thallium bismuth disulfide (R3m, rhombohedral) by TM → computed smallest direct gap 0.634 eV [experimental value: TlBiS2 (R-3m): band gap = 0.4 eV]
Mg2Cd3Se3Te2 (R3m, rhombohedral) by mBEEF → computed smallest direct gap 1.008 eV
bcc argon (Im-3m, cubic) by evGW@r2SCAN → computed smallest direct gap 14.69 eV [experimental value: Ar (fcc, Fm-3m): band gap = 14.2 eV]
InGa4P3Sb2 (Imm2, orthorhombic) by LAK → computed smallest direct gap 0.639 eV
beta-indium(II) selenide, shear strain of +2.25% between the [11-20] and [1-100] directions by HSE06+D3 → computed smallest direct gap 1.266 eV, energy relative to the unstrained cell 1.113 meV/atom, shear stress 0.527 GPa [experimental value: unstrained InSe (P63/mmc): band gap = 1.34 eV (single crystal, 17 K, optical absorption edge)]
Sr2Ag2PSb (P-6m2, hexagonal), pressure: 2 GPa by HSE12 → computed smallest direct gap 0.587 eV
low cristobalite (silicon(IV) oxide) by HSE06 → computed smallest direct gap 7.373 eV [experimental value: SiO2 (P42/mnm): optical gap = 8.75 eV (single crystal, 290 K, optical absorption threshold)]
CaPd4O8 (R-3m) by HISS+SOC (remark: doubtful) → computed smallest direct gap 1.330 eV